Computed values

We ran MACE-MPA-0 (machine-learned potential) on B2 TiPd (space group Pm-3m) and found that its V/N is 16.2 Å3/atom. In experiments on it, the volume is 16.08 Å³/atom (diffraction).
We ran PBE+D3(BJ) on Ga2Se2Te (space group R3m) and found that its V/N is 23.0 Å3/atom. Experimentally, Ga2Se2Te (I41md) has a volume of 28.26 Å³/atom (diffraction).
We ran LDA on Pb4S2SeTe (space group P3m1) and found that its enthalpy of formation is -0.32 eV per atom.
When Fe3Ge (space group Pm-3m) is calculated with GGA-PBEsol, the net spin moment is 1.57 Bohr magnetons per atom. Experimentally, it has a saturation moment per atom of 1.65 μB (cubic L1_2 (ε1), 0 K).
We ran r²SCAN on β-trisilicon tetranitride (space group P6_3/m) (P63 starting geometry) (remark: doubtful: it includes the strain energy of another functional's geometry) and found that its energy per atom referenced to the P63/m structure is -0.13 meV atom⁻¹.
We ran GGA-PBE on Cu3NiTi8 (space group P4/mmm) and found that its enthalpy of formation is -0.16 eV per atom.
When SnInCu (space group I4mm) is calculated with LDA, the V/N is 19.7 Å3/atom.
We ran LAK on Cs2IBr (space group Fm-3m) (remark: without LO-TO splitting) and found that its top zone-centre optical mode is 76 cm⁻¹.
We ran PET-OMat-S (machine-learned potential) on GaIn2AsSb2 (space group Imm2) ((010) plane strained biaxially by +3.6%, remaining dimensions unchanged) and found that its energy difference ΔE with respect to the unstrained lattice is 23.51 meV atom⁻¹ and its direction-averaged in-plane stress σip (positive for tension) is 3.021 GPa.
When ZnHg2Te3 (space group C2) ((001)-plane biaxial strain: +1%) is calculated with RPBE+D3, the energy difference ΔE with respect to the unstrained lattice is 0.771 meV atom⁻¹ and the direction-averaged in-plane stress σip (positive for tension) is 0.407 GPa.
When Sr2Co2O5 (space group P4/mmm) (spins ferromagnetic) is calculated with GGA-PBE, the enthalpy of formation is -1.83 eV per atom.
We ran MACE-MPA-0 (machine-learned potential) on Sn3Pb3Si2 (space group P3m1) (+2% uniaxial strain along [1-100]) and found that its V/N is 33.8 Å3/atom.
We ran PET-OMAD-S (machine-learned potential) on ordered W0.5Mo0.5B2 (space group R-3m) ((10-10)-plane biaxial strain: -1.5%) and found that its energy difference ΔE with respect to the unstrained lattice is 9.013 meV atom⁻¹ and its direction-averaged in-plane stress σip (positive for tension) is -10.70 GPa.
We ran WC on manganese monoselenide (space group R-3m) and found that its maximum local spin moment is 4.107 Bohr magnetons.
We ran GGA-PBE on ordered Ba0.5Sr0.5CrO3 (space group Fm-3m) ((001)-plane biaxial strain: +3%) and found that its DOS within ~0.2 eV of EF is 0.738 states/eV per atom.
When Al2GaP3 (space group P3m1) ((11-20)-plane biaxial strain: -1.5%) is calculated with GFN1-xTB (tight binding), the V/N is 21.3 Å3/atom.
When MgZn3O4 (space group Cm) (+4.5% biaxial strain in the (001) plane, other dimensions held) is calculated with PW91, the electron effective mass m* is 0.18 m0.
When high quartz (silicon(IV) oxide) ((10-10)-plane biaxial strain: +0.75%) is calculated with GGA-PBEsol, the calculated Eg^dir is 5.689 eV. Experiment gives unstrained SiO2 (P42/mnm) an optical gap of 8.75 eV (single crystal, 290 K, optical absorption threshold).
We ran MACE-MPA-0 (machine-learned potential) on Sr2SnZrO6 (space group I4/m) and found that its V/N is 14.0 Å3/atom.
When Ti3TaS8 (space group P-3m1) is calculated with r2SCAN+rVV10, the DOS within ~0.4 eV of EF is 0.239 states/eV per atom.
We ran PBE+U on ordered PbSr0.5Ca0.5Ti2O6 (space group I4/mmm) (fixed Ba2SrCaTi4O12 cell) and found that its calculated band gap is 2.36 eV.
When niobium(IV) sulfide (space group P6_3/mmc) (at 8 GPa) is calculated with LDA, the DOS within ~0.2 eV of EF is 0.836 states/eV per atom.
We ran vdW-DF-cx on hexagonal diamond Si (space group P63/mmc) and found that its c33 is 205.6 GPa, its c44 is 44.56 GPa, its νH is 0.234, its hardness (Vickers, empirical estimate) is 8.696 GPa, its longitudinal sound speed in the polycrystalline material is 8.564 km s⁻¹ and its isotropic aggregate VS is 5.049 km s⁻¹. Experiment gives Si (Fd-3m) a Poisson's ratio of 0.28 (298 K), a microindentation hardness of 1150 kgf/mm², a longitudinal speed of sound of 8.95 km/s (298 K, isotropic average from elastic moduli) and a transverse speed of sound of 5.39 km/s (single crystal).
When HgMg6Te7 (space group R3m) is calculated with GGA-PBE, the V/N is 34.8 Å3/atom.
We ran MACE-MPA-0 (machine-learned potential) on Sn3GeSi2N8 (space group Pm) (+1.2% biaxial strain in the (001) plane) and found that its V/N is 14.0 Å3/atom.
We ran PET-OMat-S (machine-learned potential) on ordered CdS0.5Te0.5 (space group P3m1) ((0001)-plane biaxial strain: +2%) (remark: without LO-TO splitting) and found that its top zone-centre optical mode is 237 cm⁻¹.
We ran AM05 on Y2SiGeO7 (space group Cm) (remark: doubtful: it includes the strain energy of another functional's geometry) and found that its enthalpy of formation is -2.90 eV per atom.
When titanium(IV) oxide-II (space group Pbcn) ((001) plane strained biaxially by -1.5%, remaining dimensions unchanged) is calculated with HSEsol, the calculated band gap is 4.14 eV. As measured, TiO2 (Pbcn) has an optical gap of 3.18 eV (nanostructure, roughly, taken as an indirect gap, at an unstated temperature, by EELS and diffuse reflectance, on a nanocrystalline powder).
When GeSiN2O (space group Cc) ((001)-plane biaxial strain: -3%) is calculated with PBE0@PBE, the calculated band gap is 6.14 eV.
We ran optB88-vdW on Al5GaP6 (space group Cm) and found that its directionally averaged hole effective mass (harmonic mean) is 0.328 m0.
We ran PET-OMat-S+D3(BJ) (machine-learned potential) on MoWS4 (space group P-6m2) (-0.5% biaxial strain in the (0001) plane) (remark: without LO-TO splitting) and found that its top zone-centre optical mode is 462 cm⁻¹.
When Ni5Lu (space group P6/mmm) ((11-20)-plane biaxial strain: -1.2%) is calculated with MACE-MPA-0 (machine-learned potential), the V/N is 13.1 Å3/atom. Measurements on unstrained Ni5Lu (P6/mmm) find a volume of 13.39 Å³/atom (diffraction).